AgLaY [Cmcm], on the lattice of MgLaY by HSE03+SOC → calculated energy gap 0.00 eV
NbMoCN [R3m] by PET-OMAD-S (machine-learned potential) (remark: without LO-TO splitting) → highest Γ-point phonon frequency 696 cm-1
VCrNi8 [P4/m], -1.2% biaxial strain in the (001) plane by SevenNet-0 (machine-learned potential) (remark: without LO-TO splitting) → highest Γ-point phonon frequency 281 cm-1
Co4Ti3Mn [Im-3m] by DFT-r2SCAN → mass per unit volume 7.015 g/cm^3, mean nearest-neighbor separation 2.556 Å, cell length a 5.902 Å, Mn-site bond length averaged over the 8 nearest neighbours 2.556 Å
YFeB2O6 [R-3] by DFT-r2SCAN (remark: not the ground state) → minimum optical phonon frequency ω_min at the Γ point (imaginary modes negative) 139.0 cm-1
MnGaGe [P4/nmm], +2.25% shear strain between [110] and [001] by DFT (LDA) → magnetic moment per atom 0.67 μB per atom [measured: unstrained MnGaGe (P4/nmm): saturation moment per atom = 0.5533 μB (4.2 K, saturation magnetization)]
LaSc3S4 [Pm-3m], +0.75% biaxial strain in the (001) plane by DFT-PBEsol → V/N 19.7 A^3/atom
TaRuAs [F-43m] by DFT-PBEsol (remark: doubtful) → orientationally averaged electronic relative permittivity εr,∞ 19.95, static refractive index n(0) averaged over directions 4.466